Within MACE-MPA-0 (machine-learned potential), NbV3Mo2Si2 [Pmm2] is found to have a volume of 14 Å³ per atom.
MoPd3Ni intermetallic [C2/c] was studied in DFT-r2SCAN, where its volume equals 14 Å³ per atom.
Ga2Al6P6BiSb [Cm] (1.5 GPa) was studied in DFT-PBEsol, where its volume equals 22 Å³ per atom.
Hf2InTe4 (hafnium indium telluride) [P2/m] was studied in DFT-r2SCAN, where its volume equals 34 Å³ per atom.
RbSc5Te4Se4 [Cm] (+2.4% biaxial strain in the (001) plane) was studied in CHGNet 0.3.0+D3(BJ) (machine-learned potential), where its volume equals 28 Å³ per atom.
K2ZrTiO6 (potassium zirconium titanium oxide) [Cm] was studied in DFT-PBEsol, where its volume equals 13 Å³ per atom.
Cr5Ga2C3 (chromium gallium carbide) [R-3m] was studied in MACE-MPA-0 (machine-learned potential), where its volume equals 11 Å³ per atom.
Fe2S3N [Cc] was studied in DFT-PBEsol, where its volume equals 11 Å³ per atom.
Hf3MoN3 (hafnium molybdenum nitride) [R3m] was studied in DFT-PBEsol, where its volume equals 12 Å³ per atom.
Within r2SCAN+D4, SbCl5 [P21/c] (3 GPa) is found to have a volume of 24 Å³ per atom. Experiment gives SbCl5 (P21/c) at ambient pressure a volume of 27.27 Å³/atom (diffraction).
Within DFT-PBEsol, K2SrZn2S4 (potassium strontium zinc sulfide) [C2/m] is found to have a volume of 25 Å³ per atom.
Li3AsO4 [P-43n] (+3% biaxial strain parallel to (001)) was studied in DFT-PBEsol, where its volume equals 11 Å³ per atom.